compound, space group, system, theory, V/N [Å³ per atom], measured
BiFeO3, P4mm, +2% biaxial strain in the (001) plane, rev-vdW-DF2, 13, unstrained BiFeO3 (R3c): volume = 12.48 Å³/atom (diffraction)
A-type Y2O3, P-3m1, -, DFT-PBE, 14, Y2O3 (Ia-3): volume = 14.89 Å³/atom (diffraction)
FeAlF₅, "Immm, orthorhombic", +0.75% [010] uniaxial strain, DFT-PBEsol, 12, unstrained FeAlF5 (Immm): volume = 11.71 Å³/atom (diffraction)
W₇Mo, "P4̄m2, tetragonal", +1.5% [110] uniaxial strain, DFT (r2SCAN), 16, -